Relaxed structures from a DFT study of Si on O's site in HfO2 (P42/nmc)

They can include metastable forms and reference structures, such as a clean host or a free molecule. Learned potentials proposed many of the starting structures, and made any amorphous part.

A periodic cell (Hf48O95Si, charge +1, atomic moments summing to 0.7 μB), relaxed in r2SCAN:
144
Lattice="0 -7.1528 10.4038 7.1528 -10.7293 0 7.1528 10.7293 0" pbc="T T T"
O 4.415 -6.082 0.315
O 7.698 -6.096 0.296
O 4.156 -2.504 0.345
O 7.983 -2.549 0.279
O 4.253 0.942 0.303
O 8.052 0.934 0.324
O 11.356 0.987 0.254
O 4.337 4.414 0.273
O 7.921 4.496 0.291
O 7.877 7.964 0.288
O 11.37 -2.734 0.391
Si 7.025 -9.695 0.921
Hf 11.744 -0.809 1.168
Hf 11.654 2.823 1.183
Hf 8.334 -7.649 1.333
Hf 4.543 -4.271 1.287
Hf 8.056 -4.309 1.257
Hf 4.612 2.701 1.338
Hf 8.157 2.731 1.309
Hf 8.182 6.216 1.345
Hf 11.666 -4.508 1.351
Hf 4.604 -0.783 1.365
Hf 8.236 -0.829 1.367
Hf 1.02 -1.17 1.53
O 6.439 -8.442 1.997
O 9.766 -4.868 2.179
O 13.35 -1.48 2.229
O 2.826 -4.654 2.312
O 6.383 -0.96 2.304
O 6.379 2.601 2.321
O 9.921 2.576 2.307
O 6.366 6.151 2.294
O 9.966 -8.119 2.379
O 6.301 -4.498 2.362
O 2.836 -0.975 2.409
O 9.992 -1.005 2.366
O 4.66 -6.563 2.917
O 1.049 -2.821 2.927
O 8.166 -2.758 2.873
O 4.571 -2.735 2.915
O 11.784 0.716 2.89
O 4.589 0.839 2.893
O 8.182 0.789 2.928
O 4.582 4.394 2.87
O 8.181 4.386 2.894
O 8.073 -10.206 3.046
O 8.012 -6.47 3.021
O 11.563 -3.171 3.045
Hf 2.845 -6.276 3.901
Hf 9.917 -6.232 3.883
Hf 13.414 -2.76 3.863
Hf 6.368 -2.618 3.885
Hf 2.775 0.888 3.895
Hf 6.397 0.94 3.925
Hf 10.019 0.915 3.86
Hf 6.38 4.49 3.865
Hf 6.328 -9.857 4.044
Hf 6.312 -6.138 4.048
Hf 2.817 -2.646 4.01
Hf 9.893 -2.595 4
O 6.359 -8.026 4.835
O 6.291 -11.721 4.917
O 9.747 -8.052 4.931
O 2.872 -4.497 4.884
O 9.778 -4.463 4.899
O 13.478 -4.519 4.909
O 6.281 -0.86 4.915
O 6.322 2.73 4.876
O 9.974 2.659 4.931
O 6.288 -4.341 4.986
O 2.709 -0.848 4.967
O 9.903 -0.803 4.97
O 11.529 -6.25 5.409
O 4.598 -9.818 5.524
O 4.578 -6.239 5.518
O 0.99 -2.726 5.5
O 11.577 -2.663 5.518
O 4.447 -2.617 5.513
O 8.103 -2.594 5.484
O 4.457 0.95 5.459
O 8.002 0.953 5.51
O 8.153 4.485 5.512
O 7.965 -9.858 5.563
O 7.976 -6.19 5.571
Hf 7.978 -11.666 6.502
Hf 4.389 -8.031 6.534
Hf 8.022 -8.036 6.483
Hf 11.484 -8.002 6.468
Hf 0.79 -4.475 6.536
Hf 11.482 -4.486 6.461
Hf 4.419 -4.415 6.512
Hf 7.99 -4.392 6.523
Hf 4.405 -0.819 6.512
Hf 7.98 -0.821 6.519
Hf 7.957 2.722 6.524
Hf 11.556 -0.885 6.551
O 13.272 -4.575 7.398
O 6.142 2.844 7.384
O 9.771 -11.728 7.493
O 6.209 -11.564 7.548
O 9.772 -8.119 7.537
O 6.227 -8.017 7.495
O 2.633 -4.453 7.505
O 9.759 -4.318 7.529
O 6.211 -0.844 7.517
O 9.756 -0.796 7.543
O 2.618 -7.975 7.558
O 6.223 -4.459 7.559
O 11.371 -6.218 7.96
O 7.911 -13.454 8.09
O 8.011 -9.827 8.104
O 4.381 -9.741 8.127
O 4.413 -6.233 8.094
O 8.011 -6.225 8.118
O 4.438 -2.694 8.07
O 7.958 -2.605 8.095
O 11.549 -2.545 8.084
O 4.384 0.821 8.067
O 7.937 1 8.089
O 0.798 -6.196 8.199
Hf 13.172 -6.218 8.896
Hf 6.237 -9.69 9.029
Hf 2.634 -2.618 8.995
Hf 9.792 -9.777 9.145
Hf 2.571 -9.718 9.143
Hf 2.637 -6.186 9.101
Hf 6.217 -6.211 9.053
Hf 6.187 -2.693 9.128
Hf 9.766 -2.568 9.064
Hf 6.168 0.812 9.094
Hf 6.152 -13.228 9.152
Hf 9.747 -6.175 9.187
O 12.919 -8.108 9.823
O 5.844 -15.099 9.89
O 9.586 -11.623 10.038
O 6.081 -11.388 10.144
O 6.074 -7.958 10.101
O 9.764 -7.996 10.139
O 6.167 -4.486 10.148
O 2.421 -4.382 10.088
O 9.763 -4.325 10.132
O 6.002 -0.924 10.108
O 9.701 -0.819 10.111
O 2.213 -7.905 10.153

A periodic cell (Hf20O39Si, charge +1, net moment 1 μB), relaxed in HSE06 with forces of up to 0.16 eV/Å left:
60
Lattice="3.5764 7.1528 -5.2019 3.5764 7.1528 5.2019 7.1528 -3.5764 -5.2019" pbc="T T T"
O 9.85 2.127 -8.162
O 8.182 4.422 -7.553
Hf 6.412 4.562 -6.543
Hf 9.917 4.512 -6.413
O 9.702 6.336 -5.665
O 9.598 2.672 -5.608
O 6.267 2.799 -5.47
O 6.128 6.372 -5.353
O 7.979 4.598 -4.986
O 8.053 8.158 -5.023
O 7.915 0.95 -4.919
O 4.373 4.472 -4.947
O 11.392 8.092 -4.783
Si 6.869 -2.516 -4.288
Hf 8.043 2.823 -3.991
Hf 8.097 6.402 -3.996
Hf 11.82 9.985 -3.975
Hf 4.586 2.72 -3.889
Hf 11.699 6.318 -3.867
Hf 8.289 9.906 -3.893
Hf 8.413 -0.607 -3.845
Hf 4.626 6.081 -3.696
O 6.459 -1.2 -3.229
O 9.81 6.005 -3.073
O 9.836 2.627 -2.998
O 6.319 2.414 -2.94
O 2.814 2.538 -2.851
O 6.496 9.827 -2.788
O 10.012 9.827 -2.836
O 6.419 6.277 -2.73
O 8.192 8.066 -2.459
O 4.626 0.705 -2.399
O 7.908 4.282 -2.39
O 8.172 11.657 -2.35
O 4.622 4.385 -2.336
O 8.124 0.69 -2.234
O 11.61 7.633 -2.181
O 4.553 7.837 -2.172
Hf 9.747 4.469 -1.575
Hf 2.856 0.911 -1.367
Hf 6.433 8.126 -1.36
Hf 2.715 4.456 -1.322
Hf 9.899 8.138 -1.281
Hf 6.393 11.612 -1.303
Hf 6.372 1.048 -1.249
Hf 6.304 4.659 -1.171
O 9.499 2.644 -0.516
O 9.447 6.283 -0.527
O 6.167 2.796 -0.286
O 6.076 9.842 -0.257
O 2.602 2.652 -0.224
O 6.205 6.461 -0.146
O 8.037 8.188 0.171
O 4.418 4.562 0.257
O 7.735 4.583 0.312
O 4.193 8.059 0.429
Hf 8.059 6.397 1.201
Hf 4.556 6.315 1.393
O 6.359 6.258 2.41
O 4.54 7.918 3.037

A periodic cell (Hf20O39Si), relaxed in HSE06 with forces of up to 0.17 eV/Å left:
60
Lattice="3.5764 7.1528 -5.2019 3.5764 7.1528 5.2019 7.1528 -3.5764 -5.2019" pbc="T T T"
O 9.863 2.117 -8.164
O 8.223 4.423 -7.561
Hf 6.458 4.562 -6.566
Hf 9.946 4.496 -6.419
O 9.705 6.329 -5.69
O 9.537 2.655 -5.628
O 6.247 2.827 -5.477
O 6.157 6.352 -5.34
O 7.992 4.592 -4.978
O 8.055 8.157 -5.029
O 7.841 0.927 -4.907
O 4.319 4.508 -4.931
O 11.336 8.096 -4.747
Si 6.994 -2.58 -4.409
Hf 8.044 2.809 -3.984
Hf 8.113 6.405 -4.014
Hf 11.856 9.977 -3.986
Hf 8.418 -0.62 -3.861
Hf 4.585 2.761 -3.889
Hf 11.7 6.32 -3.867
Hf 8.295 9.914 -3.895
Hf 4.675 6.113 -3.661
O 6.505 -1.274 -3.282
O 9.813 6.033 -3.08
O 6.31 2.382 -2.964
O 9.839 2.559 -3.018
O 2.816 2.526 -2.851
O 6.494 9.842 -2.785
O 10.04 9.855 -2.846
O 6.487 6.298 -2.7
O 8.209 8.146 -2.497
O 4.634 0.675 -2.383
O 7.88 4.244 -2.384
O 4.642 4.376 -2.309
O 8.195 11.652 -2.34
O 8.102 0.656 -2.226
O 11.618 7.618 -2.162
O 4.598 7.733 -2.034
Hf 9.732 4.513 -1.568
Hf 2.859 0.905 -1.356
Hf 6.367 1.053 -1.253
Hf 2.739 4.46 -1.325
Hf 6.477 8.135 -1.346
Hf 9.896 8.158 -1.294
Hf 6.388 11.627 -1.325
Hf 6.318 4.687 -1.139
O 9.216 6.365 -0.653
O 9.38 2.631 -0.58
O 6.125 2.806 -0.31
O 6.028 9.855 -0.267
O 2.647 2.674 -0.223
O 6.213 6.488 -0.109
O 8.009 8.239 0.2
O 4.417 4.596 0.265
O 7.694 4.574 0.359
O 4.131 8.05 0.492
Hf 8.113 6.389 1.187
Hf 4.581 6.321 1.424
O 6.384 6.255 2.426
O 4.539 7.889 3.054

A periodic cell (Hf20O39Si, charge +1, net moment 1 μB), relaxed in DD-RSH-CAM with forces of up to 0.24 eV/Å left:
60
Lattice="3.5764 7.1528 -5.2019 3.5764 7.1528 5.2019 7.1528 -3.5764 -5.2019" pbc="T T T"
O 9.847 2.128 -8.164
O 8.185 4.422 -7.55
Hf 6.413 4.559 -6.545
Hf 9.917 4.508 -6.405
O 9.703 6.335 -5.667
O 9.604 2.672 -5.605
O 6.269 2.797 -5.473
O 6.137 6.367 -5.357
O 7.981 4.595 -4.984
O 8.054 8.154 -5.019
O 7.919 0.955 -4.922
O 4.373 4.47 -4.941
O 11.394 8.09 -4.786
Si 6.874 -2.509 -4.282
Hf 8.041 2.823 -3.99
Hf 8.094 6.399 -3.995
Hf 11.816 9.98 -3.977
Hf 4.583 2.716 -3.888
Hf 11.699 6.318 -3.867
Hf 8.286 9.904 -3.895
Hf 8.418 -0.599 -3.848
Hf 4.624 6.075 -3.693
O 6.464 -1.201 -3.242
O 9.811 6.007 -3.074
O 9.838 2.636 -3
O 6.318 2.419 -2.941
O 2.813 2.541 -2.85
O 6.495 9.83 -2.791
O 10.008 9.831 -2.841
O 6.416 6.275 -2.734
O 8.187 8.068 -2.456
O 4.625 0.709 -2.399
O 7.911 4.284 -2.386
O 4.62 4.392 -2.333
O 8.17 11.66 -2.344
O 8.123 0.694 -2.236
O 11.608 7.64 -2.182
O 4.549 7.832 -2.161
Hf 9.749 4.468 -1.578
Hf 2.855 0.911 -1.366
Hf 6.427 8.123 -1.358
Hf 6.369 1.045 -1.25
Hf 2.713 4.459 -1.325
Hf 9.894 8.135 -1.283
Hf 6.39 11.612 -1.3
Hf 6.304 4.653 -1.17
O 9.498 2.642 -0.518
O 9.438 6.285 -0.532
O 6.165 2.791 -0.29
O 6.08 9.842 -0.258
O 2.612 2.659 -0.226
O 6.21 6.457 -0.149
O 8.035 8.188 0.175
O 4.426 4.563 0.262
O 7.73 4.579 0.316
O 4.2 8.06 0.433
Hf 8.055 6.394 1.197
Hf 4.556 6.313 1.394
O 6.359 6.258 2.407
O 4.543 7.919 3.035

A periodic cell (Hf20O39Si), relaxed in DD-RSH-CAM with forces of up to 0.20 eV/Å left:
60
Lattice="3.5764 7.1528 -5.2019 3.5764 7.1528 5.2019 7.1528 -3.5764 -5.2019" pbc="T T T"
O 9.859 2.116 -8.166
O 8.225 4.422 -7.557
Hf 6.458 4.558 -6.568
Hf 9.945 4.493 -6.411
O 9.706 6.328 -5.69
O 9.546 2.656 -5.624
O 6.25 2.825 -5.479
O 6.164 6.347 -5.347
O 7.994 4.59 -4.975
O 8.054 8.153 -5.025
O 7.848 0.932 -4.909
O 4.321 4.504 -4.925
O 11.34 8.094 -4.751
Si 6.994 -2.571 -4.401
Hf 8.043 2.809 -3.984
Hf 8.108 6.402 -4.014
Hf 11.851 9.973 -3.988
Hf 8.42 -0.612 -3.863
Hf 4.582 2.756 -3.888
Hf 11.699 6.321 -3.867
Hf 8.291 9.911 -3.897
Hf 4.67 6.108 -3.66
O 6.508 -1.271 -3.293
O 9.813 6.035 -3.082
O 6.309 2.389 -2.964
O 9.84 2.567 -3.018
O 10.035 9.857 -2.85
O 2.815 2.53 -2.85
O 6.492 9.847 -2.787
O 6.482 6.296 -2.706
O 8.203 8.148 -2.492
O 4.631 0.68 -2.383
O 7.886 4.248 -2.381
O 4.639 4.382 -2.306
O 8.192 11.655 -2.335
O 8.102 0.662 -2.228
O 11.616 7.623 -2.164
O 4.594 7.729 -2.024
Hf 9.736 4.512 -1.571
Hf 2.857 0.905 -1.355
Hf 6.363 1.049 -1.254
Hf 2.735 4.463 -1.328
Hf 6.47 8.131 -1.343
Hf 9.892 8.157 -1.295
Hf 6.386 11.627 -1.323
Hf 6.318 4.679 -1.14
O 9.214 6.367 -0.655
O 9.385 2.63 -0.577
O 6.125 2.801 -0.312
O 6.033 9.855 -0.269
O 2.654 2.68 -0.224
O 6.219 6.482 -0.113
O 8.006 8.238 0.203
O 4.426 4.594 0.27
O 7.692 4.57 0.361
O 4.14 8.053 0.494
Hf 8.108 6.386 1.182
Hf 4.581 6.319 1.423
O 6.384 6.254 2.423
O 4.543 7.89 3.05
